Crystal  Symmetry  System  experiment  Method  Remark  Calculated band gap [eV]
Ca3CoMnO6  R-3c  -  Ca3CoMnO6 (R-3c): band gap 1.73 eV (film, UV-visible absorption)  r2SCAN0  -  3.94
YP<sub>5</sub>(001)  P2<sub>1</sub>/m  slab thickness = 15.5 Å  -  r2SCAN+rVV10  -  0.00
Cu<sub>2</sub>CrS<sub>4</sub>  P-42m  -  -  HISS  -  1.41
CsTl<sub>2</sub>NbTe<sub>3</sub>Se  Cm  -  -  SOGGA11-X  -  3.68
Co<sub>2</sub>Ni<sub>8</sub>Zn  C2/m  -  -  HSE06 hybrid DFT  -  0.00
Mg5Se3STe  Cm  -  -  M06  -  3.12
NbTe<sub>3</sub>  Cmcm  -  -  rev-vdW-DF2  -  0.00
La2InGa  P4/mmm  -  -  HISS+SOC  -  0.00
Au4InGa2  R-3m  -  -  HISS  -  0.00
B2 UAs  -  -  UAs (Fm-3m): band gap 0 eV (a metal, no gap)  DFT-LDA  -  0.00
ordered Sn<sub>0.25</sub>Ge<sub>0.75</sub>(100)  P2/m  6.8 Å film with H-terminated surfaces  -  r2SCAN meta-GGA  doubtful: a label or description may not fit the structure that was computed  0.33
Y<sub>3</sub>AsS<sub>2</sub>(11-20)  P-3m1  slab thickness = 5.9 Å  -  HSE12  -  0.00